compound & space group & system & method & volume per atom [A^3/atom] & observed \\
\hline
Nb2PdS3Se3 & Cm & - & vdW-DF2 & 23.5 & - \\
titania-II & Pbcn & - & DFT (PBE) & 10.5 & TiO2 (P42/mnm): volume 10.41 Å³/atom (diffraction) \\
3C-silicon carbide & F-43m & - & PET-OMat-S+D3(BJ) (machine-learned potential) & 10.3 & volume 10.35 Å³/atom (diffraction) \\
Hg2MgTe3 & I-4m2 & -0.8% uniaxial strain along [110] & DFT (PBEsol) & 34.1 & - \\
B3NAsSb & P3m1 & - & PET-MAD-S 1.6 (machine-learned potential) & 12.7 & - \\
monoclinic tungsten(VI) oxide & P21/c & at 2 GPa & PET-MAD-S 1.6 (machine-learned potential) & 13.0 & WO3 (P21/c) at ambient pressure: volume 13.24 Å³/atom (diffraction) \\
Co4GeSi3 & P21 & - & DFT (r2SCAN) & 10.9 & - \\
ψ-In2Au3 & - & - & DFT (PBE) & 22.0 & - \\
InCu2Ag & R-3m & at 4.5 GPa & DFT (PBEsol) & 14.6 & - \\
Ti3LiSe6 & P-3m1 & - & PBE+D3(BJ) & 19.4 & - \\
CrTiSr2O6 & P4/mmm & -2.25% biaxial strain in the (001) plane & DFT (PBE) & 11.5 & - \\
ZnMg2O3 & P-3m1 & +2% biaxial strain in the (0001) plane & BLYP & 12.2 & - \\
Hf2ZrSr3O9 & P4/mmm & -1.5% biaxial strain in the (110) plane & DFT (PBEsol) & 13.7 & - \\
Na2Sb4O11 & R-3c & -1% biaxial strain in the (10-10) plane & PET-OMat-S+D3(BJ) (machine-learned potential) & 11.9 & - \\
Hf2SrBaO6 & P4/mmm & +2% uniaxial strain along [010] & DFT (PBE) & 14.6 & - \\
EuPt2Ge & Pnma & - & PBE+U & 19.9 & - \\